We ran r2SCAN on FeSi-type SnRh (under an applied pressure of 1.5 GPa) and found that its atomic volume is 17.0 A^3/atom. Experimentally, SnRh (P213) at ambient pressure has a volume of 16.90 Å³/atom (diffraction). When beta-Ga₂O₃ is calculated with SCAN (remark: doubtful: it includes the strain energy of another functional's geometry), the formation energy is -2.10 eV atom⁻¹. When it is measured, the formation enthalpy is -1089.1 kJ/mol (monoclinic, 298 K). We ran r²SCAN+D3(BJ) on WO2 in Fm-3m and found that its formation energy is -1.55 eV atom⁻¹. In experiments on WO2 (P21/c), the formation enthalpy is -570 kJ/mol, or -1.97 eV/atom (298 K). When BiAgSiSe₄ in P1 is calculated with r2SCAN, the atomic volume is 27.9 A^3/atom. We ran PBEsol on Sc₂Te₃ in Fddd ((100)-plane biaxial strain: +1.5%, cell clamped out of plane) and found that its E_strain is 3.652 meV per atom and its average in-plane stress (tensile positive) is 1.379 GPa. We ran GFN1-xTB (tight binding) on ordered TiS₁.₅Se₀.₅ in C2/m and found that its calculated electronic band gap is 0.00 eV. When GaPt₅As in P4/mmm is calculated with AM05+SOC, the near-Fermi-level density of states (DOS, window half-width ≈ 0.2 eV) is 0.183 states/eV per atom. When ordered Ge₀.₇₅Si₀.₂₅C in P-6m2 (under uniaxial strain of +1% in the [11-20] direction) is calculated with r²SCAN+rVV10, the lattice constant a is 3.184 Å, the unit cell dimension c is 13.76 Å, the mass per unit volume is 4.017 g/cm^3, the ⟨dNN⟩ is 1.840 Å, the shortest Si nearest-neighbour distance is 1.837 Å and the first-shell Si bond distance (max.) is 1.848 Å. When ReMo₄S₉Te in Cm is calculated with HSE06+D3(BJ) (remark: doubtful: it includes the strain energy of another functional's geometry), the formation energy is -0.80 eV atom⁻¹. We ran BLYP on FeScBa₂O₆ in P4/mmm (↑↑↓) and found that its total magnetic moment per atom is 0.12 μ_B/atom. We ran r2SCAN on Mg₂Sb₂O₇ in C2/m and found that its electron band mass is 0.36 m_0. We ran HSE06 on ordered GaAs₀.₄Sb₀.₆ in I-4m2 (under uniaxial strain of +0.8% in the [110] direction) and found that its lattice constant a is 4.228 Å, its unit cell dimension c is 29.63 Å, its mass per unit volume is 5.415 g/cm^3, its ⟨dNN⟩ is 2.571 Å, its shortest Ga nearest-neighbour distance is 2.511 Å and its first-shell Ga bond distance (max.) is 2.631 Å.